Calculated properties

* HfZr2N3 (space group No. 164): DFT (PBEsol) density of states within about 0.2 eV of the Fermi level 0.300 states/eV per atom
* ScAl3N4 (space group No. 6): DFT-LDA hole mass (harmonic mean over directions) 2.961 m_e
* 4H-SiC (space group P63mc), +3% biaxial strain in the (0001) plane: DFT (PBEsol) volume 10.9 Å³/atom [expt.: unstrained SiC (R3m): volume = 10.33 Å³/atom (diffraction)]
* SnPtS2Se2, sheet, biaxially strained in plane by +1.2%: HSEsol (remark: doubtful) ionization potential 6.65 eV
* Cd3HgTe4 (space group No. 8), biaxial ε∥ = -1%, (100) plane: Stillinger-Weber (force field) energy relative to the unstrained cell 1.682 meV/atom, mean in-plane stress, positive in tension -0.798 GPa
* CrB-type ZrAl (space group Cmcm): r2SCAN meta-GGA formation energy -0.53 eV/atom [expt.: formation enthalpy = -85 kJ/mol]
* PbRu2SnO6 (space group P4/mmm): PET-OMat-S (machine-learned potential) bulk modulus 160 GPa
* Na2NbAsO6 (space group No. 155): DFT (PBE) formation energy -1.55 eV/atom